Calculated properties

crystal, space group, case, functional, remark, result, measured
TeSe2, R-3m, "sheet, 2 layers", rev-vdW-DF2, -, calculated band gap 0.30 eV, -
Ir5Mn, -, "(010)-oriented film, thickness ≈ 11 Å", vdW-DF-cx, -, work function 4.93 eV, -
hexagonal AuCaP, "P63/mmc, hexagonal", "substitutional Si impurity at the P site, substitution level 1/8", r2SCAN-L, -, substitution energy 0.74 eV, -
monoclinic platinum ditelluride, "C2/m, monoclinic", -, HSE06+D3(BJ), -, calculated band gap 0.00 eV, "PtTe2 (layered 1T, P-3m1): band gap = 0.5 eV (monolayer, scanning tunneling spectroscopy)"
wurtzite indium phosphide, -, "substitutional Ag impurity at the In site, substitution level 1/24", HSE06 hybrid DFT, -, calculated widest gap near the Fermi level 1.219 eV; calculated gap between filled and empty levels 0.000 eV, "InP (P63mc): band gap = 1.42 eV (nanostructure, 300 K, photoluminescence)"
wurtzite cadmium sulphide, "P63mc, hexagonal", "substitutional Ir impurity at the Cd site, substitution level 1/18", HSE06 hybrid DFT, doubtful: it includes the strain energy of another functional's geometry, substitution energy 3.09 eV, -
trigonal HfSe2Te2Zr, "P-3m1, trigonal", "neutral vacant Zr site, 48-atom host supercell", DFT-LDA, "doubtful: the cell, or its vacuum, may be too small for this result", density of states within about 0.4 eV of the Fermi level 0.264 states/eV per atom, -
ScAl4N5, Immm, -, GAM, -, volume 9.1 Å³/atom, -